Calculated properties

Crystal	Space group	System	Method	Remark	Result	measured
MoW8	I4/mmm, no. 139	-	DFT-r2SCAN	-	volumetric mass density 18.24 g/cm3; E_compound − E_competing phases 8 meV atom⁻¹; crystal binding energy relative to isolated atoms 7.72 eV/atom; density of states at the Fermi energy 0.38 per eV per atom	-
La4SiO2	I4/mmm	(105) surface	DFT-r2SCAN	-	work function 2.87 eV	-
Al2Mg3Se6	R-3m, no. 166	neutral magnesium vacancy (V(Mg))	r2SCAN+rVV10	-	vacancy-induced change in total magnetic moment 0.81 Bohr magnetons	-
MoTi	Cmmm, no. 65	-	DFT-r2SCAN	-	volume per atom 15.8 Å3/atom	-
orthorhombic LaYO3	Pnma	-	DFT-HSE06	without LO-TO splitting	maximum zone-center phonon frequency (no LO-TO splitting) 615 cm⁻¹	-
BaCd2P2	P-3m1, no. 164	-	DFT-HSE06	-	theoretical Eg 1.48 eV	band gap 1.46 eV (powder, photoluminescence)
FeB-type TiSi	Pnma	-	r2SCAN+rVV10 with the RPA's correction	-	mean energy of a vacancy set including the random-phase approximation correction 2.19 eV	-
fcc calcium	Fm-3m, no. 225	-	r2SCAN+rVV10	-	volumetric mass density 1.56 g/cm3; E_compound − E_competing phases 0 meV atom⁻¹; crystal binding energy relative to isolated atoms 2.21 eV/atom; density of states at the Fermi energy 1.24 per eV per atom	density 1.55 g/cm³ (α, 300 K), cohesive energy 178.2 kJ/mol (sublimation enthalpy)
GaO4Ru	I41md, no. 109	-	DFT-r2SCAN	-	magnetic moment per atom 0.00 μB/atom	-
AsBi2Pd3	Cmc21, no. 36	-	DFT-r2SCAN	-	modulus of elasticity in shear 26 GPa; Young's modulus 72 GPa	-
BCsSe3	P21/c, no. 14	-	a fit to the RPA's screening (on r2SCAN's bands)	-	range-separation parameter 1.17 Å⁻¹	-
HfNi12Ga3	P4/mmm	(112) surface	DFT-r2SCAN	-	work function 4.48 eV	-
ordered AlSb0.5As0.5	P-4m2, no. 115	phosphorus interstitial defect (P(i))	the study of a defect in DD-RSH-CAM (on r2SCAN+rVV10's structures)	-	DD-RSH-CAM donor transition level below the conduction band minimum 1.13 eV; defect acceptor ionization energy EA − EV from DD-RSH-CAM 0.90 eV; DD-RSH-CAM energy separation between the deepest defect level and the nearer of the VBM and CBM 0.51 eV	-
Cu2MgIn2S5	Cm	-	DFT-HSE06	-	theoretical Eg 1.26 eV	-
Ba2La4CuPtO10	Cmmm	-	r2SCAN+U	-	modulus of elasticity in shear 53 GPa; Young's modulus 140 GPa	-
Al12MoO24Se2Sr7	Cm, no. 8	-	DFT-r2SCAN	-	volume per atom 17.4 Å3/atom	-
AgSb3Sn2	Cc, no. 9	chlorine interstitial defect (Cl(i))	r2SCAN+rVV10	with the framework broken	binding energy Eb of one inserted Cl atom 0.34 eV	-
Cs2Te3	Cmc21, no. 36	-	r2SCAN+rVV10	-	modulus of elasticity in shear 8 GPa; Young's modulus 20 GPa	-
La2O5Sr2	Cmce, no. 64	-	DFT-HSE06	-	magnetic moment per atom 0.00 μB/atom	-
Tl3V5O14	P31m	-	DFT-HSE06	-	theoretical smallest direct gap 2.94 eV	-
Fe7O16Si4 (100) surface	P21/c, no. 14	on: anion	r2SCAN+U	-	ΔE_H* (anion site) -1.27 eV	-
GaF3 (gallium trifluoride)	C2/m, no. 12	-	DFT-r2SCAN	-	volumetric mass density 4.05 g/cm3; crystal binding energy relative to isolated atoms 4.19 eV/atom	GaF3 (R-3c): cohesive energy 4.35 eV per atom (heats of formation); GaF3 (rhombohedral, R-3c): density 4.47 g/cm³
ordered In0.75Ga0.25P	P-43m, no. 215	-	DFT-r2SCAN	-	bulk modulus K 72 GPa	-
Ag2CdGeTe4	I-4, no. 82	-	r2SCAN+rVV10	-	modulus of elasticity in shear 14 GPa; Young's modulus 37 GPa	-
farringtonite trimagnesium phosphate	P21/c, no. 14	-	r2SCAN+rVV10	-	magnetic moment per atom 0.00 μB/atom	-
AuSeO3	P-1	-	DFT-r2SCAN	-	electronic dielectric permittivity εel (r2SCAN meta-GGA) 4.83	-
SnMoF5	C2/c	-	r2SCAN+U	-	elongation of the equilibrium crystal habit 6.09; flatness of the equilibrium crystal shape 1.042; proportion of the equilibrium particle surface occupied by the dominant facet type 92 %; average surface energy of the equilibrium crystal shape 0.14 J/m2; 5 nm particle formation energy -2.583 eV/atom; Wulff crystal sphericity 0.61	-
CuGa8(BF4)7F4	P1	-	DFT-HSE06	-	theoretical Eg 2.37 eV	-
high-temperature Ge3Ru2	-	chlorine interstitial defect (Cl(i))	DFT-r2SCAN	may include the filling of a band, for that concentration alone, with the framework broken	binding energy Eb of one inserted Cl atom -4.19 eV	-
Pb7BeTi8O24	Pm	-	r2SCAN, from the elastic constants	-	compressional wave speed in the polycrystal 4.27 km s⁻¹; polycrystalline transverse sound velocity 2.48 km s⁻¹; ΘD (elastic) 326 K	-
Y2B4C	Immm	-	DFT-r2SCAN	-	magnetic moment per atom 0.00 μB/atom	-
In2GeS4	C2/m	-	HSE06 with spin-orbit coupling where it matters, at 300 K	-	hole density-of-states effective mass (HSE06) 1.25 m₀	-